Simulation summary

## Ge2Se (No. 65), temperature: 300
r2SCAN results
share of the heat-carrying phonons' scattering that is by four-phonon collisions at 300 K by the Boltzmann equation in r2SCAN: 18.8 %
free path beyond which half of the heat is carried at 300 K by the Boltzmann equation in r2SCAN: 44.2 nm

## CsRb2Ag2GaSeS3 (P21/c)
r2SCAN results
shear modulus: 6 GPa
Young's modulus: 16 GPa

## zinc-blende CdTe (F-43m)
full matrix elements in PBEsol, on HSE06's bands results
hole mobility from full matrix elements: 110 cm²/(V s)

## ordered InSb0.25P0.75 (No. 115)
HSE06 results
computed band gap: 0.7 eV

## Zn(NH2)F (No. 33)
r2SCAN results
static dielectric constant: 5

## titanium molybdenum nitride (TiMo3N4) (No. 187)
r2SCAN, with independent particles results
film's extinction coefficient k at 365 nm: 2.48
film's refractive index n at 365 nm: 3.99

## Bi2Hg2TaO4F4 (No. 14)
r2SCAN+rVV10 results
bulk modulus: 83 GPa

## Tc5BeSi2 (I4/mcm)
r2SCAN results
density: 9.00 g/cm³
energy above competing phases: 41 meV/atom
cohesive energy: 5.93 eV/atom
states at Fermi level: 0.80 per eV per atom

## sphalerite (ZnS), temperature: 300
HSE06 results
lattice thermal conductivity in its best direction at 300 K by the Boltzmann equation in HSE06: 35.37 W/(m K)
mean lattice thermal conductivity with one isotope of each element at 300 K by the Boltzmann equation in HSE06: 39.47 W/(m K)
share of the heat-carrying phonons' scattering that is by four-phonon collisions at 300 K by the Boltzmann equation in HSE06: 17.6 %
free path beyond which half of the heat is carried at 300 K by the Boltzmann equation in HSE06: 305.2 nm
lattice thermal conductivity along a at 300 K by the Boltzmann equation in HSE06: 35.37 W/(m K)
lattice thermal conductivity along b at 300 K by the Boltzmann equation in HSE06: 35.37 W/(m K)
expt.: thermal conductivity 27 W/(m K) (cubic, single crystal, undoped)

## AgMg4ScS6 (Fddd)
r2SCAN results
computed least direct gap: 2.15 eV

## copper palladium oxide (Cu2PdO4) (No. 88)
r2SCAN+U results
remark: the magnetic order is undecided
net magnetic moment: 0.0 μB/atom

## MgSi8C8 (P-6m2), temperature: 300
Boltzmann equation in PET-MAD, on a structure that the potential relaxed and DFT didn't results
share of the lattice thermal conductivity that is tunnelling between modes at 300 K by the Boltzmann equation in a learned potential: 0.45 %
share of the heat-carrying phonons' scattering that is by four-phonon collisions at 300 K by the Boltzmann equation in a learned potential: 2.6 %
free path beyond which half of the heat is carried at 300 K by the Boltzmann equation in a learned potential: 71.4 nm
lattice thermal conductivity along a at 300 K by the Boltzmann equation in a learned potential: 117.88 W/(m K)
lattice thermal conductivity along b at 300 K by the Boltzmann equation in a learned potential: 117.88 W/(m K)
lattice thermal conductivity along c at 300 K by the Boltzmann equation in a learned potential: 30.99 W/(m K)

## Ag2BeSiTe4 (No. 82)
r2SCAN+rVV10 results
net magnetic moment: 0.0 μB/atom

## copper aluminum germanide (CuAl6Ge2) (No. 189)
r2SCAN results
net magnetic moment: 0.0 μB/atom

## CsYP2Se6 (No. 149)
an independent-particle absorption spectrum (r2SCAN+rVV10, shifted to HSE06's gap) results
long-wave birefringence by independent particles: 0.238
spread of the onset of absorption between polarisations: 0.00 eV
long-wave refractive index by independent particles: 2.22
electronic permittivity by independent particles: 4.92
computed height of the onset of absorption above the band gap: 0.28 eV

## tantalum manganese iron antimonide (Ta9MnFe10Sb10) (No. 115)
r2SCAN results
resistivity times mean free path: 334.1 10⁻¹⁶ Ω m²
resistivity times mean free path, along the best axis: 222.8 10⁻¹⁶ Ω m²
spin polarisation of the current, negative for the minority spin: 100 %

## lanthanum gold antimonide (La3Au3Sb4) (No. 220)
r2SCAN+rVV10 results
density: 9.47 g/cm³
energy above competing phases: -71 meV/atom
cohesive energy: 4.62 eV/atom

## barium tin oxide (BaSnO3) (No. 221), temperature: 300
Boltzmann equation in PET-MAD, on a structure that the potential relaxed and DFT didn't results
mean lattice thermal conductivity at 300 K by the Boltzmann equation in a learned potential: 8.98 W/(m K)
lattice thermal conductivity in its best direction at 300 K by the Boltzmann equation in a learned potential: 8.98 W/(m K)
lattice thermal conductivity in its worst direction at 300 K by the Boltzmann equation in a learned potential: 8.98 W/(m K)
ratio of the best direction's lattice thermal conductivity to the worst's at 300 K by the Boltzmann equation in a learned potential: 1.00
mean lattice thermal conductivity with one isotope of each element at 300 K by the Boltzmann equation in a learned potential: 9.08 W/(m K)
mean width of the phonons, as a share of their frequency, at 300 K by the Boltzmann equation in a learned potential: 2.11 %
expt.: thermal conductivity 9.7 W/(m K) (polycrystal, 95% dense, 295 K, from thermal diffusivity and heat capacity)

## magnesium silver antimonide (Mg5Ag2Sb4) (No. 82)
r2SCAN results
shear modulus: 21 GPa
Young's modulus: 54 GPa

## Hg3UO6 (R-3)
r2SCAN results
bulk modulus: 51 GPa

## strontium fluoride (SrF2) (No. 194)
HSE06+D3 results
formation energy: -3.9 eV/atom
expt.: SrF2 (Fm-3m): formation enthalpy -1214 kJ/mol (298 K)

## sodium copper oxide (Na4Cu6O5) (No. 159)
r2SCAN+U results
bulk modulus: 38 GPa

## lithium yttrium aluminum nitride (Li3Y2AlN4) (No. 164)
Meep, on r2SCAN with the gap of HSE06 results
wire-grid extinction ratio at 193 nm: 35.5 dB
wire-grid transmittance at 193 nm: 28 %

## TaO2Br (No. 191)
DD-RSH-CAM with spin-orbit coupling results
computed band gap: 4.7 eV